Simulation summary

AgGeSiP<sub>3</sub> (Cm, no. 8) by DFT-HSE06 (remark: doubtful) → calculated smallest direct gap 0.411 eV
BaThF<sub>6</sub> (Fm-3m, no. 225) by DFT-r2SCAN → calculated smallest direct gap 7.336 eV
rhombohedral RbLaTl2Br6 (R3) by GW (G0W0@HSE06) → calculated smallest direct gap 6.280 eV
MgZn<sub>2</sub>O<sub>3</sub> (P3m1, no. 156), under 5 GPa by DFT-HSE06 → calculated smallest direct gap 3.066 eV [experiment: MgZn2O3 (alloy, P63mc): band gap 3.99 eV (film, optical transmission)]
Ga3PAs2 (Cmc21), on the lattice of Al3PAs2 by B3LYP → calculated smallest direct gap 2.026 eV
InSbSSe<sub>2</sub> (P3m1, no. 156), applied [11-20]–[1-100] shear of +4.5% by DD-RSH-CAM → calculated smallest direct gap 0.925 eV
MgZnO<sub>2</sub> (P4/nmm, no. 129) by revPBE0 → calculated smallest direct gap 5.512 eV [experiment: MgZnO2 (alloy, P63mc): band gap 4.5 eV (film)]
B<sub>4</sub>N<sub>2</sub>PAs (R3m, no. 160), -1.5% uniaxial strain parallel to [0001] by DFT-r2SCAN → calculated smallest direct gap 0.930 eV